Computed values

| formula | space group | case | functional | remark | result | experimental value |
|---|---|---|---|---|---|---|
| jalpaite Ag3CuS2 | - | - | r2SCAN+rVV10 | - | lattice constant a 8.148 Å; lattice constant c 12.733 Å | a = 8.648 Å (jalpaite, tetragonal I4_1/amd) |
| zirconium triselenide | P21/m, no. 11 | lattice parameters and atomic positions from r2SCAN+rVV10 | B3LYP | - | theoretical band gap 1.46 eV | optical gap = 1.2 eV (ZrSe3 type, optical absorption) |
| spinel cadmium chromite | Fd-3m, no. 227 | - | RPBE | - | electronic permittivity 6.00 | electronic permittivity = 4.6 (cubic spinel, single crystal, infrared reflectivity fit) |
| orthorhombic yttrium trifluoride | Pnma, no. 62 | - | r2SCAN+D4 | - | formation energy -4.52 eV per atom | formation enthalpy = -1720 kJ/mol, or -4.45 eV/atom (298 K, thermochemical tables) |
| barium chromate | Pnma, no. 62 | - | r2SCAN meta-GGA | - | volume 15.5 Å³ per atom | volume = 15.38 Å³/atom (diffraction) |
| potassium lead chloride | P21/c, no. 14 | - | HSE06 hybrid DFT | it relaxed far from the starting structure | volume 28.5 Å³ per atom | volume = 27.44 Å³/atom (diffraction) |
| hexacarbonylchromium | Pnma, no. 62 | - | r2SCAN meta-GGA | - | cohesive energy 5.84 eV per atom | - |
| C15 HfV2 | Fd-3m | - | r2SCANh | - | volume 17.2 Å³ per atom | volume = 16.54 Å³/atom (diffraction) |